{"formula": "Pb3MgSe2Te2", "sg": "R3m, No. 160", "case": "ε_biax = -1% in the (10-10) plane", "xc": "HSE06", "calculated minimum direct band gap [eV]": 1.044, "energy relative to the unstrained structure [meV atom⁻¹]": 1.408, "direction-averaged in-plane stress σ_ip (positive for tension) [GPa]": -0.771}
{"formula": "β-cristobalite SiO2", "sg": "I-42d", "experiment": "SiO2 (P42/mnm): optical gap = 8.75 eV (single crystal, 290 K, optical absorption threshold)", "xc": "PBEsol", "calculated minimum direct band gap [eV]": 5.873}
{"formula": "ZrPb2S3Se3", "sg": "P3m1, No. 156", "xc": "r²SCAN+D3(BJ)", "remark": "doubtful: the gap is so narrow that the bands may be crossed or inverted", "calculated minimum direct band gap [eV]": 0.382}
{"formula": "Te2Se", "sg": "P63mc, No. 186", "xc": "LDA", "calculated minimum direct band gap [eV]": 0.328}
{"formula": "CdInAlTe4", "sg": "I-4", "case": "on the lattice of ZnInAlTe4", "xc": "WC", "calculated minimum direct band gap [eV]": 1.175}
{"formula": "BN", "sg": "Fmm2", "case": "+2.25% shear strain between [001] and [100]", "experiment": "BN (hexagonal (h-BN), P63/mmc): smallest direct gap = 6.4 eV (film, 300 K, photocurrent spectroscopy)", "xc": "B3LYP", "calculated minimum direct band gap [eV]": 6.298}
{"formula": "ordered InP0.875As0.125", "sg": "F-43m, No. 216", "xc": "HSE06", "calculated minimum direct band gap [eV]": 1.224}
{"formula": "LiRhF4", "sg": "Cmmm", "xc": "LDA", "calculated minimum direct band gap [eV]": 1.244}
{"formula": "BeZn3Te4", "sg": "P-43m, No. 215", "case": "ε_biax = +1.5% in the (111) plane", "xc": "mBJ", "calculated minimum direct band gap [eV]": 2.617}
{"formula": "Sb4O2S2TeSe", "sg": "Cm, No. 8", "xc": "LMBJ", "calculated minimum direct band gap [eV]": 1.157}
{"formula": "Y2TeSeF2", "sg": "C2/m, No. 12", "case": "ε_biax = +0.5% in the (010) plane", "xc": "DD-RSH-CAM", "calculated minimum direct band gap [eV]": 1.994}
{"formula": "Cd2Hg2S3Se", "sg": "Amm2, No. 38", "xc": "PBE0-1/3+SOC", "calculated minimum direct band gap [eV]": 2.158}
{"formula": "rhodium(III) bromide (RhBr3)", "sg": "C2/m, No. 12", "case": "external pressure of 4 GPa", "xc": "r²SCAN+D3(BJ)", "calculated minimum direct band gap [eV]": 1.332}
{"formula": "Rb2Cu2HfS4", "sg": "C222, No. 21", "case": "+3% uniaxial deformation along [001]", "xc": "HSEsol", "calculated minimum direct band gap [eV]": 3.524, "energy relative to the unstrained structure [meV atom⁻¹]": 4.486, "σ (uniaxial, tension positive) [GPa]": 1.992}
{"formula": "Li2TaNbO6", "sg": "Amm2, No. 38", "case": "ε_biax = +0.5% in the (001) plane", "xc": "revPBE0+SOC", "calculated minimum direct band gap [eV]": 5.907}
{"formula": "ScAl2CNO", "sg": "R-3m, No. 166", "xc": "HISS", "calculated minimum direct band gap [eV]": 2.513}
{"formula": "CsRbSn2O3", "sg": "R-3m, No. 166", "xc": "HISS", "calculated minimum direct band gap [eV]": 1.988}
{"formula": "Li2RaGeSe4", "sg": "I-42m, No. 121", "case": "ε_biax = -0.8% in the (001) plane", "xc": "B3PW91", "calculated minimum direct band gap [eV]": 2.836, "energy relative to the unstrained structure [meV atom⁻¹]": 0.755, "direction-averaged in-plane stress σ_ip (positive for tension) [GPa]": -0.515}
{"formula": "Ga4AlAs3N2", "sg": "C2, No. 5", "case": "external pressure of 4 GPa", "xc": "HSE06", "calculated minimum direct band gap [eV]": 1.682}
{"formula": "Li2Ga2Se3Te", "sg": "C2, No. 5", "case": "ε_biax = -2% in the (010) plane", "xc": "HSE06", "calculated minimum direct band gap [eV]": 2.963}
{"formula": "InBiTa2O8", "sg": "P-1, No. 2", "case": "ε_biax = +0.8% in the (001) plane", "xc": "HSE06", "calculated minimum direct band gap [eV]": 4.452, "energy relative to the unstrained structure [meV atom⁻¹]": 1.266, "direction-averaged in-plane stress σ_ip (positive for tension) [GPa]": 1.937}
{"formula": "RbNa2P", "sg": "R-3m, No. 166", "xc": "r²SCAN+D3(BJ)", "calculated minimum direct band gap [eV]": 0.551}
{"formula": "cotunnite hafnia", "experiment": "HfO2 (phase not stated): smallest direct gap = 5.9 eV", "xc": "HSE06", "calculated minimum direct band gap [eV]": 4.979}
{"formula": "SbNTe", "sg": "P21/c, No. 14", "case": "ε_biax = +2% in the (001) plane", "xc": "rVV10", "calculated minimum direct band gap [eV]": 0.863}
{"formula": "wurtzite magnesium telluride", "case": "ε_biax = +1.5% in the (0001) plane", "experiment": "unstrained MgTe (β, wurtzite, P63mc): band gap = 3.49 eV (direct)", "xc": "PBEsol", "calculated minimum direct band gap [eV]": 2.210}
{"formula": "MgV2S6", "sg": "C2/m", "xc": "HSE06", "calculated minimum direct band gap [eV]": 1.580}
{"formula": "B3P2Sb", "sg": "P3m1, No. 156", "case": "(0001) in-plane biaxial strain of +1.5%, no out-of-plane cell relaxation", "xc": "sX-LDA", "calculated minimum direct band gap [eV]": 1.688}
{"formula": "CsInBr2", "sg": "R-3m, No. 166", "xc": "M06-SX", "calculated minimum direct band gap [eV]": 3.762}
{"formula": "MgZn3S2Te2", "sg": "C2", "case": "+1.6% uniaxial strain along [100], other dimensions held", "xc": "AM05", "calculated minimum direct band gap [eV]": 1.549}
{"formula": "lonsdaleite germanium", "case": "-1.5% uniaxial deformation along [1-100]", "xc": "HSE06", "calculated minimum direct band gap [eV]": 0.330}
{"formula": "MgZn2Ga2O6", "sg": "R3m", "xc": "HSE06", "calculated minimum direct band gap [eV]": 3.272}
{"formula": "InAl4As4Sb", "sg": "I-4m2", "case": "on the lattice of GaAl4As4Sb", "xc": "HISS", "calculated minimum direct band gap [eV]": 2.029}